DFT results

Q: What does rev-vdW-DF2//r2SCAN+rVV10 give for the reaction O-H* + (O)2AlCl* → (O)3Al* + HCl (later ligand exchange; following O-H* + AlCl3 → O-AlCl2* + HCl and then O-H* + O-AlCl2* → (O)2AlCl* + HCl; the grafted Al is bonded to two O and one OH of the surface) on a-SiO2 with 4.1 OH/nm² (1.45 nm² cell) (remark: r2SCAN+rVV10 missed its lab check on barriers; one patch of a glass that a learned potential made)?
A: The forward reaction barrier, Ea,fwd is 0.95 eV, the barrier for the back reaction of the adsorbed products is 0.00 eV and the maximum uphill energy along the full pathway through desorption, from any state to any later one is 1.36 eV.

Q: What does HSE06 ΔSCF on r2SCAN geometries give for an In atom (neighbours O at 2.06, 2.10, 2.31 and 2.32 Å; H at 1.72 Å; nearest metal Zn at 3.08 Å; 1.72 Å from the defect) at an O vacancy holding one H (charge +1; as H on metal; the missing O was bonded to 2 In and 2 Zn; nearest metals In at 1.9 Å, Zn at 2.5 Å, In at 2.6 Å, Zn at 3.0 Å and Zn at 3.4 Å) in amorphous In-Ga-Zn-O (In:Ga:Zn = 1:1:2) (remark: not checked against measurements; a learned potential made the glass; without the cell's charged background, about 0.2 eV higher per unit of positive charge)?
A: The In 3d core-level binding energy shift relative to the In average in the defect-free film is 0.23 eV.

Q: What does rev-vdW-DF2 give for the reaction SiH2N(CH3)2* → N(CH3)2* + SiH2* on Si-terminated ZrSi2(021) (axes c < a < b) (remark: this method missed its lab check)?
A: The Ea from the adsorbed reactant is 0.40 eV.

Task: estimate the DFT (r2SCAN) result for H_i in 4H-SiC (in its lowest form at each charge) (remark: not checked against measurements).
Answer: charge-state transition level (1-/1+) referenced to the VBM 1.34 eV, linear pressure coefficient of ε(+1/-1) − E_VBM 2 meV/GPa and pressure coefficient of the energy separation from the (+1/-1) level up to the CBM 1 meV/GPa

Task: estimate the rev-vdW-DF2 result for hcp Ru.
Answer: volume per atom 13.6 Å^3/atom
Experimentally, it has a volume of 13.55 Å³/atom (diffraction).

Q: What does ωB97M-V//ωB97X-D3(BJ) give for the gas-phase ion-pair formation e⁻ + WO2H(OiPr) → W(O)H(OiPr)⁺ + O⁻ + e⁻ (remark: not checked against measurements)?
A: The minimum energy thermochemically required for the reaction at 0 K is 13.44 eV.

Q: What does r2SCAN ΔSCF on r2SCAN+rVV10 geometries give for an O atom (bonded to H and C, and to Zr of the surface; donating an H bond to O) of intact adsorbed EtOH on bare, unpassivated (-111) surface of the monoclinic polymorph of ZrO2 (coverage 0.75 per nm²) (remark: its lab check passed, but had no case like this)?
A: The O 1s core-electron binding energy (CEBE) from the adsorbate-free substrate's vacuum level on a scale anchored to one measured line is 537.70 eV, the XPS chemical shift of O 1s from the substrate component is 2.55 eV, the initial-state O 1s chemical shift referenced to the substrate signal is 1.19 eV and the final-state term of ΔEB(O 1s) relative to the substrate peak is 1.36 eV.

Q: What does RPBE on rescaled PBEsol geometries give for the [1-10]-oriented step edge on the (110) face of MoSi2 (C11b structure, unreconstructed, one layer high, from the vicinal (2 2 -1) surface with terraces 15.6 Å wide, second lowest-energy edge termination in PBEsol at midway chemical potentials, whose least coordinated atom is Si with 5 neighbours, stoichiometric) (remark: such dipoles came out smaller than the few measured ones)?
A: The electric dipole moment of one repeat length of step (positive for work function change ΔΦ < 0) is -0.259 D.

Task: estimate the ωB97M-V//r2SCAN+rVV10 result for the reaction Mo(CO)6 → MoC6O6(NH2)* (in which the surface's Si-N bond parts, with what it took from the surface in brackets) on a-Si3N4 surface bearing 4.3 NH2 groups and 4.3 NH groups per nm² (1.16 nm² cell) (remark: r2SCAN+rVV10 missed its lab check on barriers; its edge-sharing tetrahedra may be unusually reactive; one patch of a glass that a learned potential made; the slab has a lower form).
Answer: ΔE‡ (from the adsorbed state) 1.77 eV and energy of the transition state with respect to the separated reactants 1.17 eV

Task: estimate the RPA on r2SCAN's orbitals result for an extra Cu atom in amorphous LaAlO3 (charge +1, mean over cells) (remark: not checked against measurements; a learned potential made the glass; from 1 of 2 cells).
Answer: shift relative to r2SCAN in the migration barrier over 10 Å from the lowest site 0.23 eV

Task: estimate the PBE0-D3(BJ) result for gaseous S(OMe)2.
Answer: r(S-O) between the central atom and the ligand 1.628 angstrom, intrinsic atomic orbital charge on the central S 0.62 e and net atomic charge of the central sulfur atom by Bader partitioning 1.14 e

Task: estimate the rev-vdW-DF2 result for the surface reaction CHCHCHCCHCHO(ads) + O(ads) → CHCHCHCCHCO(ads) + OH(ads) on Ir(111) (remark: this method missed its lab check).
Answer: transition-state energy relative to the separately adsorbed reactants 1.67 eV

Q: What does TASK give for a C vacancy near the interface of SiO2 on 4H-SiC(11-20) (0.8 Å into the 4H-SiC from interface 2, at a site bonded to 1 O + 3 Si) (remark: one site in one model; a metastable level in HSE06; the defect moves or rebonds away from this site; the same calculation in HSE06 missed its lab check)?
A: The ε(+2/+1) − E_VBM, 4H-SiC is 1.94 eV.

Q: What does a mean-field microkinetic model on rev-vdW-DF2 (worse than guessing on published processes) give for thermal ALD of RhSi on Si-terminated MnP-type RhSi(011) (axes b < a < c) from Rh(Me-amd)(CO)2, then SiH3Cl (doses: 10 Pa for 2 s then 100 Pa for 10 s, with 5 s purges, Me-amd: N,N'-dimethylacetamidinate) (remark: this model missed its lab check; growth from the precursor alone may be false; the precursor already loosens a ligand as it lands; the model has no sink for the precursor's carbon, so any that stays limits growth; some by-products' volatility is assumed; no growth of RhSi, with solid Si3N4 favoured; that may be false, as this functional puts deposition too far uphill; not yet steady)?
A: The net Rh deposition per ALD cycle at 100 °C is 0.00 atoms/nm² and the net Si deposition per ALD cycle at 100 °C is 0.0058 atoms/nm².

Task: estimate the DFT (r2SCAN) result for Hf0.5Zr0.5O2 + 3.12 at.% Mg (cation basis), orthorhombic Pbca, antipolar, with 1.56% of O sites empty to balance the dopant charge (clamped to the polar phase's (111) plane at -3% biaxial strain, in its own lowest orientation, one quasi-random Zr16Hf15MgO63 cell) (remark: not checked against measurements).
Answer: calculated energy band gap (counting any defect levels) 4.42 eV

Q: What does RPBE//rev-vdW-DF2 give for the reaction Ti(CH3NCH2)* → Ti* + CH3NCH2* on Si-terminated C49-TiSi2(021) (axes a < c < b) (remark: the surface itself rearranges)?
A: The Ea from the adsorbed reactant is 1.58 eV.

Task: estimate the DFT (r2SCAN) result for an O atom (bonded to 1 In and 3 Zn; 3.05 Å from the defect) at an O vacancy (charge +2; the missing O was bonded to 1 In and 3 Zn; nearest metals Zn at 1.9 Å, In at 2.6 Å, Zn at 2.7 Å, Zn at 2.7 Å and Zn at 3.1 Å) in amorphous InZnO_x (In/Zn = 1/3) (remark: not checked against measurements; a learned potential made the glass; without the cell's charged background, about 0.2 eV higher per unit of positive charge; with the core hole its sign may differ).
Answer: initial-state O 1s binding energy relative to the average for oxygen in the defect-free film 0.70 eV and initial-state chemical shift of the O 1s XPS binding energy from the same atom's defect-free value 0.26 eV

Task: estimate the r2SCAN + SOC result for C14 HfOs2 (r2SCAN structure).
Answer: Sharvin conductance per unit area through the (0001) plane 0.455 ×10¹⁵ S/m², Sharvin conductance per unit area through the (10-10) plane 0.289 ×10¹⁵ S/m², Sharvin conductance per unit area through the (11-20) plane 0.291 ×10¹⁵ S/m² and Sharvin conductance per unit area through the (10-11) plane 0.358 ×10¹⁵ S/m²

Task: estimate the DD-RSH-CAM result for Ga on Sc's site in cubic Sc2O3 (Ia-3) (on the 8a site with 6 O neighbours at a mean 2.12 Å) (remark: a lower state may be missing; the host's gap may be too wide).
Answer: charge-state transition level (2-/0) referenced to the VBM 6.33 eV and charge-state transition level (2-/0) under the CBM 0.94 eV

Task: estimate the LDA on r2SCAN+rVV10 geometries result for a T-phase (P42/nmc) HfO2 (110) film with 6 layers of metal ions and vacuum on both sides (indexed on a 3.6 × 3.6 × 5.2 Å cell, with 2 HF taken up on each face per 26 Å² cell) (remark: not checked against measurements; it may have no barrier to the lower form; only metastable).
Answer: surface energy γ (mean of both faces, relative to the crystal and free HF at 0 K) -1.26 J/m^2 and relative energy (references: bulk monoclinic P21/c and free HF, 0 K) -226.9 meV per cation

Q: What does scalar-relativistic MP2 give for an isolated neutral Mn–W atom pair (lowest electronic state found, head-on collision, by centre-of-mass energy) (remark: not checked against measurements)?
A: The minimum approach distance at an energy of 300 eV is 0.835 angstrom, the minimum approach distance at an energy of 1000 eV is 0.633 angstrom and the minimum approach distance at an energy of 3000 eV is 0.4583 angstrom.

Task: estimate the HSE06 on r2SCAN geometries result for a Zn atom (neighbours O at 1.83 and 2.09 Å; H at 1.63 Å; nearest metal In at 2.76 Å; 1.63 Å from the defect) at an O vacancy holding one H (charge 0; as H on metal; the missing O was bonded to 2 In and 1 Zn; nearest metals Zn at 1.7 Å, In at 2.3 Å, In at 2.4 Å, Ga at 3.2 Å and Ga at 3.7 Å) in amorphous InGaZnO4 with a low mass density of 4.75 g cm⁻³ (remark: not checked against measurements; a learned potential made the glass; the isotropic part lacks core polarization; this form is never the stable one in HSE06).
Answer: isotropic value of the ⁶⁷Zn hyperfine A tensor 0.3 MHz, ⁶⁷Zn HFC tensor principal value of least magnitude -4.1 MHz, intermediate-magnitude principal value of the ⁶⁷Zn hyperfine tensor -5.8 MHz and principal ⁶⁷Zn hyperfine coupling constant of largest magnitude 10.9 MHz

Q: What does r2SCAN-D4//ωB97X-D3(BJ) give for the gas-phase dissociative electron attachment e⁻ + SiH3(NEt2) → SiH2(NEt2) + H⁻ (remark: not checked against measurements)?
A: The minimum energy thermochemically required for the reaction at 0 K is 2.88 eV.

Q: What does ωB97M-V/SMD//B3LYP-D4 give for the first transition state in the aqueous cleavage of the In-O bond of In(OH)2(H2O)-OZn(OH)(H2O)2 (a cluster model of an oxide of In, Ga, Zn or Sn, such as IGZO or ITO) by HCl (3 further explicit waters, etchant at 1 mol/L, its parts already together, a path on which the metal first binds the new group; at this point: In-Cl forms)?
A: The In-O WBO (bond to leaving group) is 0.43, the IAO charge on the central In atom is 1.55 e, the IAO charge on the leaving O is -1.03 e and the Wiberg index for the partially formed In-Cl bond is 0.15.

Q: What does PBE0-D3(BJ) on r2SCAN+rVV10 geometries give for the reaction Al-O + H2O → Al-OH + H-O of one molecule with one Al-O bond in HfAl2O5 in non-crystalline form (at one 1.75 Å bond picked as typical, with the attacked Al bonded to 4 O, and the leaving O to 1 Al and 2 Hf at angles of 96° and 126° to the bond) (remark: barely checked against measurements; a learned potential made the glass; other bonds change too; probably about 0.2 eV too low, to judge by coupled cluster on molecules; the search is unsure in glasses with a metal; the attacked bond doesn't fully break)?
A: The transition-state energy above the molecule's lowest state beside the bond is 0.83 eV.

Q: What does PBE0-D3(BJ)/SMD//B3LYP-D4 give for the aqueous reaction in which HF breaks the Sn-O bond of the Sn(CH3)(OH)2-OSn(OH)2CH3 cluster (a model for a tin-oxo metal oxide resist) (3 further explicit waters, etchant at 1 mol/L, an alternative to the lowest path found, a path on which the metal first binds the new group) (remark: this method missed its lab check; rough, as a constrained structure stands in for a saddle; the metal has fewer neighbors than in many solids, so may react far more easily than its film; the metal may hold too few waters; ωB97M-V's barriers on metals are below measured ones; forms with a further bridge, which can be much lower, were left out)?
A: The largest free energy barrier at 25 °C measured from the reactants or any preceding minimum is 38.8 kJ/mol.

Task: estimate the r2SCAN+rVV10 result for a Pbcn-phase HfO2 supercell with 6.25 Gd and 6.25 Sc substituents per 100 cation sites and 3.12 charge-compensating vacancies per 100 O sites (stress-free, one quasi-random Hf28Gd2Sc2O62 cell) (remark: not checked against measurements).
Answer: relative energy (polar Pca2_1 phase = 0) 103.1 meV per formula unit

Task: estimate the PBE0-D3(BJ)//ωB97X-D3(BJ) result for gaseous Mo(C6H6)(CO)⁻ (doublet, anion of: (benzene)(carbonyl)molybdenum).
Answer: ΔE_elec (quartet − doublet) 0.21 eV

Task: estimate the HSE06 on r2SCAN+rVV10 geometries result for layered hexagonal (held flat) Ga0.75Sc0.25N with Lu on 2.08% of the cation sites (stress-free, one quasi-random Ga35Sc12LuN48 cell) (remark: not checked against measurements).
Answer: valence-band-edge shift from the wurtzite phase, referenced to the anions 0.83 eV and E_CBM − E_CBM(wurtzite), aligned at the anions -0.08 eV

Task: estimate the scalar-relativistic CCSD(T) result for an isolated pair of neutral F and Ir atoms (lowest electronic state found, classical scattering by the repulsive part of the potential, by centre-of-mass energy) (remark: not checked against measurements).
Answer: cross section for momentum transfer at an energy of 100 eV 3.01 Å², cross section for momentum transfer at an energy of 300 eV 1.87 Å², cross section for momentum transfer at an energy of 1000 eV 1.00 Å² and cross section for momentum transfer at an energy of 3000 eV 0.496 Å²

Task: estimate the DFT (r2SCAN) result for vacancy-assisted diffusion of substitutional Ti on In sites in cubic InP (F-43m, no. 216) (path: the lowest for long-range travel, charge -2) (remark: this method missed its lab check).
Answer: migration energy Em at ΔV/V0 = -1.5% (hydrostatic) 1.540 eV, migration energy Em at ΔV/V0 = +1.5% (hydrostatic) 1.522 eV, activation energy for migration in the most favorable orientation, (001) biaxial strain of -2% 1.421 eV, activation energy for migration in the most favorable orientation, (001) biaxial strain of +2% 1.411 eV, diffusion barrier for the most favourable orientation under uniaxial [110] loading, strain -1% 1.490 eV and diffusion barrier for the most favourable orientation under uniaxial [110] loading, strain +1% 1.504 eV

Q: What does scalar-relativistic LDA give for an isolated neutral Tc–Sn atom pair (lowest electronic state found, head-on collision, by centre-of-mass energy) (remark: not checked against measurements)?
A: The minimum approach distance at an energy of 1000 eV is 0.702 angstrom and the minimum approach distance at an energy of 3000 eV is 0.504 angstrom.